{"formula": "V7Si", "sg": "I4/mmm", "xc": "MACE-MPA-0 (machine-learned potential)", "lowest zone-center optical phonon frequency (negative if imaginary) [1/cm]": 112.5}
{"formula": "ordered La2S0.5Se2.5", "sg": "Immm", "xc": "PET-OMAD-S (machine-learned potential)", "lowest zone-center optical phonon frequency (negative if imaginary) [1/cm]": -30.01}
{"formula": "MnRu8Pt2Pd", "sg": "Amm2", "xc": "MACE-MPA-0 (machine-learned potential)", "remark": "not the ground state", "lowest zone-center optical phonon frequency (negative if imaginary) [1/cm]": 91.87}
{"formula": "CoAg2Cu", "sg": "P4/mmm", "xc": "EAM (force field)", "lowest zone-center optical phonon frequency (negative if imaginary) [1/cm]": 92.30}
{"formula": "RbZn4P3", "sg": "R-3m", "xc": "PBEsol+D3(BJ)", "lowest zone-center optical phonon frequency (negative if imaginary) [1/cm]": 53.50}
{"formula": "Na2BeSnP2", "sg": "P3m1", "xc": "SevenNet-l3i5 (machine-learned potential)", "lowest zone-center optical phonon frequency (negative if imaginary) [1/cm]": 47.61}
{"formula": "V2Al", "sg": "I4/mmm", "xc": "GGA-PBEsol", "lowest zone-center optical phonon frequency (negative if imaginary) [1/cm]": 271.0}
{"formula": "AsN2F5", "sg": "Immm", "xc": "PET-MAD-S 1.6+D3(BJ) (machine-learned potential)", "lowest zone-center optical phonon frequency (negative if imaginary) [1/cm]": -81.80}
{"formula": "Ti2Co7", "sg": "C2/m", "xc": "MACE-MPA-0 (machine-learned potential)", "lowest zone-center optical phonon frequency (negative if imaginary) [1/cm]": 89.34}
{"formula": "MnFe2Ge3", "sg": "Cmmm", "xc": "HSE06", "remark": "doubtful", "lowest zone-center optical phonon frequency (negative if imaginary) [1/cm]": 102.4}
{"formula": "orthoenstatite magnesium metasilicate", "case": "[010], [001] shear strain component = +1.5%", "xc": "r²SCAN", "lowest zone-center optical phonon frequency (negative if imaginary) [1/cm]": 83.64}
{"formula": "orthoenstatite-type magnesium metagermanate", "case": "(001) plane strained biaxially by -2.25%, remaining dimensions unchanged", "xc": "r²SCAN", "lowest zone-center optical phonon frequency (negative if imaginary) [1/cm]": 56.23}
{"formula": "Co3P2O8", "sg": "Cmce", "xc": "PET-OMat-S (machine-learned potential)", "lowest zone-center optical phonon frequency (negative if imaginary) [1/cm]": 123.0}
{"formula": "C3F6", "sg": "P-1", "xc": "r2SCAN+D3(BJ)", "lowest zone-center optical phonon frequency (negative if imaginary) [1/cm]": 35.68}
{"formula": "Sn2GeSiN4", "sg": "I-4", "xc": "PET-OMAD-S (machine-learned potential)", "lowest zone-center optical phonon frequency (negative if imaginary) [1/cm]": -237.3}
{"formula": "Y5Cu4Al", "sg": "P4/mmm", "xc": "GGA-PBEsol", "lowest zone-center optical phonon frequency (negative if imaginary) [1/cm]": 48.70}
{"formula": "C12H12S4", "sg": "P21/c", "case": "at 2 GPa", "xc": "r2SCAN+D3(BJ)", "lowest zone-center optical phonon frequency (negative if imaginary) [1/cm]": 27.10}
{"formula": "AuS2I", "sg": "C2221", "xc": "LDA", "remark": "doubtful: it relaxed to a cell whose proportions differ from the given one's by over 8%", "lowest zone-center optical phonon frequency (negative if imaginary) [1/cm]": 18.22}
{"formula": "Hg2Pb3SnS6", "sg": "P3m1", "xc": "PET-OMAD-S (machine-learned potential)", "lowest zone-center optical phonon frequency (negative if imaginary) [1/cm]": -59.95}
{"formula": "Mn7Sn", "sg": "I4/mmm", "xc": "r²SCAN", "remark": "not the ground state; doubtful", "lowest zone-center optical phonon frequency (negative if imaginary) [1/cm]": 117.7}
{"formula": "Pd3Co3Ni", "sg": "I4mm", "xc": "EAM (force field)", "lowest zone-center optical phonon frequency (negative if imaginary) [1/cm]": 72.34}
{"formula": "Ba3Ga4Pb2", "sg": "C2/m", "xc": "SevenNet-l3i5 (machine-learned potential)", "lowest zone-center optical phonon frequency (negative if imaginary) [1/cm]": 31.50}
{"formula": "CoNi2Li", "sg": "P4/mmm", "xc": "PET-OMat-S (machine-learned potential)", "lowest zone-center optical phonon frequency (negative if imaginary) [1/cm]": 142.9}
{"formula": "InAlS2", "sg": "Cm", "xc": "GGA-PBEsol", "lowest zone-center optical phonon frequency (negative if imaginary) [1/cm]": 28.99}
{"formula": "ordered TiSi0.5Ge0.5", "sg": "Pmmm", "xc": "LDA", "lowest zone-center optical phonon frequency (negative if imaginary) [1/cm]": 81.34}
{"formula": "Ta3VIr2", "sg": "Fmm2", "xc": "GGA-PBEsol", "lowest zone-center optical phonon frequency (negative if imaginary) [1/cm]": 85.36}
{"formula": "Ta6IrRh", "sg": "Pm-3", "xc": "HSE06", "lowest zone-center optical phonon frequency (negative if imaginary) [1/cm]": 93.10}
{"formula": "C17H15NS4", "sg": "P1", "xc": "r2SCAN+D3(BJ)", "remark": "doubtful: the cell isn't fully relaxed", "lowest zone-center optical phonon frequency (negative if imaginary) [1/cm]": 52.04, "mean clamped-ion dielectric constant": 3.870, "n_∞ (orientational average)": 1.967}
{"formula": "Co4AgRu5", "sg": "P4/mmm", "xc": "GGA-PBEsol", "lowest zone-center optical phonon frequency (negative if imaginary) [1/cm]": 63.23}
{"formula": "Co2AgCu", "sg": "P4mm", "xc": "PET-OMat-S (machine-learned potential)", "lowest zone-center optical phonon frequency (negative if imaginary) [1/cm]": 95.75}
{"formula": "Pd2Ni", "sg": "P-3m1", "xc": "PET-OMat-S (machine-learned potential)", "lowest zone-center optical phonon frequency (negative if imaginary) [1/cm]": 81.59}
{"formula": "barium tetragermanate", "sg": "P321", "case": "under biaxial strain of -1.6% in the (11-20) plane", "expt.": "unstrained BaGe4O9 (P321): refractive index 1.783 (at 589 nm, along c, polarizing microscope)", "xc": "r²SCAN", "lowest zone-center optical phonon frequency (negative if imaginary) [1/cm]": 51.90, "mean clamped-ion dielectric constant": 3.255, "n_∞ (orientational average)": 1.804}